First-principles data

Q: What does the Hubbard-I limit (on PBEsol, with multiplets scaled to measurement) give for KYbO2 (R-3m)?
A: The mean lanthanide oxidation state in the Hubbard-I limit is 3 and the valence-band-to-4f charge-transfer energy is 4.0 eV.

Task: estimate the the Hubbard-I limit (on PBEsol, with multiplets scaled to measurement) result for Cs2EuAlO4 (I-4).
Answer: mean lanthanide oxidation state in the Hubbard-I limit 3 and valence-band-to-4f charge-transfer energy 3.2 eV

Q: What does the Hubbard-I limit (on PBEsol, with multiplets scaled to measurement) give for KEuAlNbO6 (P1)?
A: The mean lanthanide oxidation state in the Hubbard-I limit is 3 and the valence-band-to-4f charge-transfer energy is 2.2 eV.